First-principles data

Crystal  Space group  expt.  Theory  Result
Tl2Cu2ZrSe4  C2/m  -  r2SCAN shifted to the HSE06 gap  principal refractive index at 589 nm (axis nearly normal to the ab plane) 3.76; b-axis refractive index at 589 nm 4.06; refractive index for 589 nm light polarised at an angle of 8° to the a-axis 5.60
Rh<sub>2</sub>TaZn  No. 139  -  r2SCAN  product of resistivity and electron mean free path along the least favourable axis 52.4 ×10⁻¹⁶ Ω m²
AlBa<sub>2</sub>MoO<sub>6</sub>  No. 12  -  r2SCAN+U  formation enthalpy -2.89 eV per atom
Pd<sub>2</sub>PtY<sub>5</sub>  No. 140  -  r2SCAN  Y 4d orbital occupancy per atom 2.0; normalized first moment of the occupied Y 4d projected density of states about E<sub>F</sub> -1.96 eV; Pd 4d orbital occupancy per atom 9.3; normalized first moment of the occupied Pd 4d projected density of states about E<sub>F</sub> -3.67 eV; Pt 5d orbital occupancy per atom 9.0; normalized first moment of the occupied Pt 5d projected density of states about E<sub>F</sub> -3.47 eV
TaNb3Ru2  Cmmm  -  r2SCAN  width of the energy range where the principal components of Re ε differ in sign 0.00 eV; average interband ε₂ between 800 and 2500 nm 59
Ca<sub>2</sub>Ir<sub>3</sub>O<sub>8</sub>  No. 12  -  r2SCAN  largest spin magnetic moment in an atom-centered sphere 0.41 Bohr magnetons
La<sub>2</sub>PtSi<sub>2</sub>  No. 12  -  r2SCAN  formation enthalpy -1.01 eV per atom
C14H18Br2N2S2  P-1  volume 11.25 Å³/atom (291 K, diffraction)  r2SCAN+rVV10  atomic volume 10.4 A^3/atom
F<sub>6</sub>NiSrZn  No. 163  -  r2SCAN+U  EFG V<sub>zz</sub> (F) -5.76 ×10²¹ V/m²; EFG asymmetry (F) 0.39
AsCrGeO  No. 26  -  r2SCAN  Cr 3d orbital occupancy per atom 4.7; normalized first moment of the occupied Cr 3d projected density of states about E<sub>F</sub> -1.92 eV; Ge 4s orbital occupancy per atom 1.4; normalized first moment of the occupied Ge 4s projected density of states about E<sub>F</sub> -7.26 eV; Ge 4p orbital occupancy per atom 1.5; normalized first moment of the occupied Ge 4p projected density of states about E<sub>F</sub> -4.82 eV
Ir<sub>3</sub>NiY<sub>2</sub>  No. 166  -  r2SCAN  ε′(633 nm) -7.8; Im(ε) at 633 nm 22
CdHg<sub>2</sub>  No. 139  -  r2SCAN  avg. Bader charge (Hg) -0.20 e; avg. Bader charge (Cd) 0.40 e
GeNiYb  No. 62  -  r2SCAN  first-neighbor distance r(Ni–Ge) 2.44 Å; first-neighbor distance r(Yb–Ni) 2.88 Å
I<sub>6</sub>InRu  No. 5  -  r2SCAN+rVV10  m<sub>h</sub>* along [10−1] 2.0 m₀; effective hole mass parallel to b 2.0 m₀; m<sub>h</sub>* along [101] 4.4 m₀
Mo2CoIr5  Amm2  -  r2SCAN  Fermi-level DOS projected onto Mo 4d orbitals (per eV per Mo atom) 0.76; Fermi-level DOS projected onto Co 3d orbitals (per eV per Co atom) 0.67; Fermi-level DOS projected onto Ir 5d orbitals (per eV per Ir atom) 0.51
GdLi<sub>3</sub>Sb<sub>2</sub>  No. 164  -  r2SCAN  first-neighbor distance r(Li–Sb) 2.73 Å; Li–Li nearest-neighbor distance 2.83 Å; first-neighbor distance r(Gd–Sb) 3.19 Å